Simulation summary

With r²SCAN+rVV10, we obtain for PbCdSe2 (Pmmn) (remark: without LO-TO splitting) a highest optical phonon frequency at Γ of 203 cm⁻¹. With GGA-PBEsol, we obtain for Na2YBiO4 (P2/m) (remark: without LO-TO splitting) a highest optical phonon frequency at Γ of 469 cm⁻¹. Calculations on CSi7 (P-4m2) with r²SCAN (remark: without LO-TO splitting) yield a highest optical phonon frequency at Γ of 590 cm⁻¹. With SevenNet-0 (machine-learned potential), we obtain for InAuSb (F-43m) (remark: without LO-TO splitting) a highest optical phonon frequency at Γ of 82 cm⁻¹. Calculations on Ge4S3Te (C2/m) with PET-OMat-S (machine-learned potential) (remark: without LO-TO splitting) yield a highest optical phonon frequency at Γ of 197 cm⁻¹. With MACE-MPA-0+D3(BJ) (machine-learned potential), we obtain for SrCaSb4O8 (Cm) (remark: without LO-TO splitting) a highest optical phonon frequency at Γ of 720 cm⁻¹. Calculations on Ir7Zn (Fm-3m) with SevenNet-0 (machine-learned potential) (remark: without LO-TO splitting) yield a highest optical phonon frequency at Γ of 159 cm⁻¹. Calculations on CClN (Pmmn) (4.5 GPa) with LDA (remark: without LO-TO splitting) yield a highest optical phonon frequency at Γ of 2258 cm⁻¹. In the lab, CClN (Pmmn) at ambient pressure shows a highest zone-centre phonon of 2210 cm⁻¹ (polycrystal, 78 K, Raman). With SevenNet-l3i5 (machine-learned potential), we obtain for Ti2Co3Zn (R-3m) (remark: without LO-TO splitting) a highest optical phonon frequency at Γ of 377 cm⁻¹. Calculations on C28H14Cl2N4 (P-1) (ε_biax = +2.25% in the (001) plane) with vdW-DF2 (remark: without LO-TO splitting) yield a highest optical phonon frequency at Γ of 3146 cm⁻¹. With GGA-PBEsol, we obtain for Ir4Hg3Si (I4/mmm) (remark: without LO-TO splitting) a highest optical phonon frequency at Γ of 236 cm⁻¹. With SevenNet-l3i5 (machine-learned potential), we obtain for BaCu3O4 (Pm-3n) (remark: without LO-TO splitting) a highest optical phonon frequency at Γ of 535 cm⁻¹. Calculations on BaCaScTiO6 (F-43m) with HSE (remark: without LO-TO splitting) yield a highest optical phonon frequency at Γ of 793 cm⁻¹. With MACE-MPA-0 (machine-learned potential), we obtain for Pt4Co4Ga (I4/mmm) (remark: without LO-TO splitting) a highest optical phonon frequency at Γ of 218 cm⁻¹. With MACE-MPA-0 (machine-learned potential), we obtain for Pb2MgSTeSe (Cm) (remark: without LO-TO splitting) a highest optical phonon frequency at Γ of 248 cm⁻¹. Calculations on LiN3 (R-3m) with GGA-PBEsol (remark: without LO-TO splitting) yield a highest optical phonon frequency at Γ of 2277 cm⁻¹. In experiments on LiN3 (C2/m), the highest zone-centre phonon is 2092 cm⁻¹ (infrared-active asymmetric azide stretch). Calculations on ScWCr (Imma) with MACE-MPA-0 (machine-learned potential) (remark: without LO-TO splitting) yield a highest optical phonon frequency at Γ of 186 cm⁻¹. With PET-OMat-S (machine-learned potential), we obtain for TiNb3Co7Pt (R3m) (remark: without LO-TO splitting) a highest optical phonon frequency at Γ of 363 cm⁻¹. Calculations on wurtzite HgTe with Stillinger-Weber (force field) (remark: without LO-TO splitting) yield a highest optical phonon frequency at Γ of 171 cm⁻¹. In the lab, HgTe (zinc blende, F-43m) shows a highest zone-centre phonon of 116 cm⁻¹ (film, 1.5 K, resonant Raman scattering). Calculations on CdZnSeTe (R3m) with GGA-PBEsol (remark: without LO-TO splitting) yield a highest optical phonon frequency at Γ of 184 cm⁻¹. Calculations on CdSnHg4Zn2Te8 (Cm) with PET-OMat-S (machine-learned potential) (remark: without LO-TO splitting) yield a highest optical phonon frequency at Γ of 168 cm⁻¹. With GGA-PBEsol, we obtain for Sc4NiAu2Ga (R-3m) (remark: without LO-TO splitting) a highest optical phonon frequency at Γ of 235 cm⁻¹. With PET-OMat-S (machine-learned potential), we obtain for La5BiSe4 (I4/m) (remark: without LO-TO splitting) a highest optical phonon frequency at Γ of 168 cm⁻¹. With PET-MAD-S 1.6 (machine-learned potential), we obtain for Ta2VMo5 (I4/mmm) (remark: without LO-TO splitting) a highest optical phonon frequency at Γ of 246 cm⁻¹.